Calculated properties

VLiPO5 (space group Aem2, no. 39) by PBE+U -> E_f -2.64 eV atom⁻¹
ordered Mg0.5Cd0.25Zn0.25O (space group Pm, no. 6) by PBEsol+D3 (remark: doubtful: it includes the strain energy of another functional's geometry) -> E_f -1.96 eV atom⁻¹
PdAgCo2 (space group P2/m, no. 10) by PET-OMat-S (machine-learned potential) -> E_f 0.28 eV atom⁻¹
FePt2Ni9 (space group Cmmm) by DFT (PBE) -> E_f -0.07 eV atom⁻¹
TaHfCo4Ge4 (space group Cmmm, no. 65) by DFT (PBEsol) -> E_f -0.32 eV atom⁻¹
ordered Sn0.25Ge0.75Te (space group C2/m, no. 12) by r2SCAN+rVV10 (remark: doubtful: it includes the strain energy of another functional's geometry) -> E_f -0.08 eV atom⁻¹
Nb2CN (space group Fd-3m, no. 227) by DFT (PBEsol) -> E_f -0.95 eV atom⁻¹
MoIr3 (space group P63/mmc) by PET-OMat-S (machine-learned potential) -> E_f -0.36 eV atom⁻¹
Ba2Ag2PBi (space group P-6m2, no. 187) by SevenNet-0 (machine-learned potential) -> E_f -0.70 eV atom⁻¹
SnReS4 (space group P3m1) by DFT-LDA (remark: doubtful: it includes the strain energy of another functional's geometry) -> E_f -0.35 eV atom⁻¹
NaGeI3 (space group R3m, no. 160) by r2SCAN meta-GGA -> E_f -0.81 eV atom⁻¹
ordered W0.5Mo0.5S1.5Se0.5 (space group P3m1, no. 156) by PBE+D3(BJ) -> E_f -0.90 eV atom⁻¹
Mg3ZnO4 (space group Pmm2) by vdW-DF-cx -> E_f -2.51 eV atom⁻¹
iron telluride (space group Fm-3m, no. 225) by DFT-LDA (remark: not the ground state) -> E_f 0.41 eV atom⁻¹
ordered Ta0.5Nb0.5N (space group P-6, no. 174) by DFT (PBE) -> E_f -1.17 eV atom⁻¹
Fe5La (space group P6/mmm, no. 191) by DFT (PBEsol) -> E_f 0.09 eV atom⁻¹
GeSi2C3 (space group P3m1, no. 156) by PET-OMAD-S (machine-learned potential) (remark: doubtful: it includes the strain energy of another functional's geometry) -> E_f 0.47 eV atom⁻¹
davemaoite (calcium metasilicate) (space group Pm-3m, no. 221) by MACE-MPA-0 (machine-learned potential) -> E_f -2.94 eV atom⁻¹; vs expt.: CaSiO3 (phase not stated): formation enthalpy = -378.6 kcal/mol (298 K)
NiW (space group R-3m, no. 166) by DFT (PBEsol) -> E_f 0.23 eV atom⁻¹
Co2NiPbO4 (space group P2/m, no. 10) by DFT (PBEsol) -> E_f -0.90 eV atom⁻¹
K3RbNa4Te4 (space group P-43m) by DFT (PBE) (remark: doubtful: it includes the strain energy of another functional's geometry) -> E_f -0.92 eV atom⁻¹
PtSb (space group F-43m, no. 216) by PET-MAD-S 1.6 (machine-learned potential) -> E_f -0.17 eV atom⁻¹; vs expt.: PtSb (P63/mmc): formation enthalpy = -105 kJ/mol (298.15 K, direct synthesis calorimetry)
RuPbGeTaO6 (space group F-43m, no. 216) by DFT (PBE) -> E_f -1.43 eV atom⁻¹
PbBiCa6N2 (space group Fm-3m, no. 225) by r2SCAN meta-GGA -> E_f -1.06 eV atom⁻¹
MnAs (space group P63/mmc), started as wurtzite by MS2 (remark: not the ground state; doubtful: it includes the strain energy of another functional's geometry) -> E_f -0.06 eV atom⁻¹; vs expt.: formation enthalpy = -56.91 kJ/mol (powder)
sodium silicide (space group Pm-3m, no. 221) by PET-MAD-S 1.6 (machine-learned potential) -> E_f 0.46 eV atom⁻¹
SnCdO2 (space group P4mm, no. 99) by PBEsol+D3 (remark: doubtful: it includes the strain energy of another functional's geometry) -> E_f -1.05 eV atom⁻¹
Pb8S3Se5 (space group P2/m) by DFT (PBEsol) -> E_f -0.53 eV atom⁻¹
AlNbO4 (space group Cmmm) by r2SCAN meta-GGA -> E_f -2.97 eV atom⁻¹
Sn2PbAu2Mg (space group R3m, no. 160) by r2SCAN meta-GGA -> E_f -0.25 eV atom⁻¹
MoNbSSe3 (space group P3m1, no. 156) by PET-OMAD-S (machine-learned potential) (remark: doubtful: it includes the strain energy of another functional's geometry) -> E_f -0.84 eV atom⁻¹
V2TaHfSi4 (space group Pmmm, no. 47) by RPBE (remark: doubtful: it includes the strain energy of another functional's geometry) -> E_f -0.24 eV atom⁻¹